Computed values

calcium titanium tin oxide (CaTi2SnO6) [No. 26] / r2SCAN / mean atomic volume: 11.9 Å³ per atom
Cu2FeGeSe4 [No. 31] / r2SCAN / mean atomic volume: 21.7 Å³ per atom
scandium tin nitride (Sc3SnN) [No. 221] / r2SCAN / mean atomic volume: 17.6 Å³ per atom
Bi4Te3Se3 [R3m] / HSE06+D3 / mean atomic volume: 29.7 Å³ per atom
terbium aluminum hydride (TbAlH6) [No. 148] / r2SCAN / mean atomic volume: 8.4 Å³ per atom
strontium bismuth oxide (Sr10Bi4O3) [No. 139] / r2SCAN+rVV10 / mean atomic volume: 29.0 Å³ per atom
InSb(P2O7)2 [Pna21] / r2SCAN / mean atomic volume: 12.8 Å³ per atom
strontium titanium oxide (Sr2Ti3O8) [No. 35] / HSEsol / mean atomic volume: 11.4 Å³ per atom
rhodium arsenide (RhAs) [No. 62] / r2SCAN+rVV10 / mean atomic volume: 15.4 Å³ per atom; vs lab value: volume = 15.09 Å³/atom (diffraction)
K2Sn(BO3)2 [No. 166] / r2SCAN / mean atomic volume: 12.5 Å³ per atom
K2Ni3Ge5O14 [No. 2] / r2SCAN+U / mean atomic volume: 12.8 Å³ per atom
thallium thulium telluride (TlTmTe2) [No. 166] / r2SCAN / mean atomic volume: 34.1 Å³ per atom
indium gallium nitride (InGa2N3) [No. 36] / r2SCAN / mean atomic volume: 12.6 Å³ per atom
yttrium sulfide (Y5S6) [No. 12] / r2SCAN+rVV10 / mean atomic volume: 22.6 Å³ per atom
Sr2Ca2As2O [No. 139] / r2SCAN / mean atomic volume: 24.6 Å³ per atom
ScZrBi intermetallic [No. 139] / r2SCAN / mean atomic volume: 24.3 Å³ per atom
fayalite (Fe2SiO4) / r2SCAN+U / mean atomic volume: 11.1 Å³ per atom; vs lab value: volume = 10.96 Å³/atom (296 K, diffraction)
Ba3SrCa2W2O12 [P1] / r2SCAN+rVV10 / mean atomic volume: 14.4 Å³ per atom
Mg5Ga2 intermetallic [No. 72] / LDA / mean atomic volume: 19.3 Å³ per atom; vs lab value: volume = 20.68 Å³/atom (diffraction)
calcium chromium selenide (Ca3CrSe5) [No. 193] / r2SCAN / mean atomic volume: 22.6 Å³ per atom
Li2Mn2Si2O7 [No. 40] / r2SCAN+U+rVV10 / mean atomic volume: 11.6 Å³ per atom
Hf2ZrPb intermetallic [No. 63] / r2SCAN / mean atomic volume: 22.4 Å³ per atom
barium yttrium zinc germanide (BaYZn2Ge2) [No. 164] / r2SCAN / mean atomic volume: 23.6 Å³ per atom
V3O7(OH) [P21/m] / r2SCAN+rVV10 / mean atomic volume: 10.9 Å³ per atom
double perovskite Ba2ErSbO6 / HSE06 / mean atomic volume: 14.7 Å³ per atom; vs lab value: volume = 14.80 Å³/atom (diffraction)
wurtzite-stannite Ag2HgSnSe4 / r2SCAN+rVV10 / mean atomic volume: 27.6 Å³ per atom; vs lab value: volume = 27.13 Å³/atom (diffraction)
ZnBeSi2N4 [No. 82] / HSE06 / mean atomic volume: 9.3 Å³ per atom
calcium copper silicide (Ca2Cu3Si5) [No. 72] / r2SCAN / mean atomic volume: 16.1 Å³ per atom
Mn2Pd5Zn intermetallic [No. 65] / r2SCAN / mean atomic volume: 14.7 Å³ per atom
yttrium platinum germanide (Y3Pt4Ge6) [No. 11] / r2SCAN / mean atomic volume: 19.0 Å³ per atom
Nb3AuZn intermetallic [No. 107] / r2SCAN / mean atomic volume: 17.1 Å³ per atom
magnesium scandium sulfide (MgSc2S3) [No. 139] / r2SCAN / mean atomic volume: 17.7 Å³ per atom